Calculated properties

PW91 run on Y2Sc3Al2N7 in R3m finished: calculated band gap = 0.00 eV
DFT-r2SCAN run on PbSi5C5Sn in Cm finished: calculated band gap = 0.00 eV
LDA+U run on ZnSnO2 in P4mm finished: calculated band gap = 1.39 eV
DFT-PBE run on SrPbTi2O6 in P4/mmm, at a pressure of 9 GPa finished: calculated band gap = 1.99 eV; vs observed: Pb0.5Sr0.5TiO3 (alloy): optical gap 3.55 eV (film)
DFT-PBEsol run on Ti2SnSiO8 in Pmmm, at 16 GPa finished: calculated band gap = 1.36 eV
PW91 run on Ga3ScO6 in R3 finished: calculated band gap = 3.09 eV
DFT-r2SCAN run on Sr2HfSnO6 in P4/mmm finished: calculated band gap = 4.37 eV
DFT-PBEsol run on LaYO3 in P-3m1, +3.6% equibiaxial strain in (0001), other strain components zero finished: calculated band gap = 3.53 eV
DFT (LDA) run on Mn2OS in R-3m, spins alternating (10-10) planes finished: calculated band gap = 0.00 eV
DFT-PBEsol run on matlockite (PbFCl) in P4/nmm, -0.75% biaxial strain in the (001) plane finished: calculated band gap = 3.24 eV; vs observed: unstrained PbFCl (P4/nmm): optical gap 4.59 eV (single crystal, transmission edge)
GW (G0W0 from PBEsol) run on SnPbO3 in Amm2, lattice fixed to that of SnGeO3 finished: calculated band gap = 3.27 eV; vs observed: unstrained SnPbO3 (Fd-3m): band gap 2.8 eV (powder, UV-vis diffuse reflectance)
DFT-PBEsol run on Na4Au2CTe in Amm2 (remark: doubtful: the gap is so narrow that the bands may be crossed or inverted) finished: calculated band gap = 0.03 eV
DFT-PBE run on TlPbI3 in Cmcm finished: calculated band gap = 2.16 eV; vs observed: band gap 2.25 eV (single crystal)
DFT-PBEsol run on Mg4TiSnO8 in F-43m, sheared by +1.5% between the [110] and [001] axes finished: calculated band gap = 2.91 eV
DFT-r2SCAN run on HfSi3O8 in P3m1 finished: calculated band gap = 5.05 eV
HSE06@PBE run on Ge3Si3N8 in Pm, +1.5% isotropic strain within the (001) plane finished: calculated band gap = 4.62 eV
vdW-DF-cx run on PbSe in Pm-3m finished: calculated band gap = 0.00 eV; vs observed: PbSe (Fm-3m): band gap 0.27 eV (powder, diffuse reflectance)
DFT-HSE06 run on V2Te3 in R-3, +2% isotropic strain within the (0001) plane finished: calculated band gap = 0.00 eV
DFT-PBEsol run on Cd2LiGe in F-43m, at 3 GPa finished: calculated band gap = 0.00 eV
HSEsol run on GePb2O6 in C222 finished: calculated band gap = 2.01 eV
HSEsol run on Zr2Sn2S5Se3 in Pm finished: calculated band gap = 0.36 eV
HSE06@PBE run on GeSb2S2Te2, two-dimensional crystal (remark: doubtful: the step to a band edge, which was taken from another method's bands, may not hold here) finished: calculated band gap = 0.42 eV
r2SCAN+rVV10 run on Ni3Zn3Ge2 in Pmm2, +2.25% shear strain between [001] and [010] finished: calculated band gap = 0.00 eV
DFT-PBE run on Pb2SiSe4 in P21/c finished: calculated band gap = 1.79 eV
DFT-HSE06 run on Mg3ZnSe4 in Cmmm finished: calculated band gap = 1.29 eV
GW (G0W0 from LDA) run on GeTiO3 in P4mm finished: calculated band gap = 3.28 eV
HSE03 run on infinite-layer SrFeO2, without spin polarization finished: calculated band gap = 0.00 eV
DFT-PBE run on HfPtS2Se2 in P3m1, -1% uniaxial strain parallel to [1-100] finished: calculated band gap = 0.48 eV
DFT-r2SCAN run on Sn2GeSiO8 in P2 finished: calculated band gap = 2.90 eV
DFT-PBE run on AgCrSSe in R3m, at 6 GPa finished: calculated band gap = 0.51 eV
HSE06@PBE run on Mo2S2SeTe in P3m1, +3% isotropic strain within the (0001) plane finished: calculated band gap = 0.63 eV
DFT-PBEsol run on GeZr3O8 in P-4m2, lattice fixed to that of HfZr3O8 finished: calculated band gap = 0.77 eV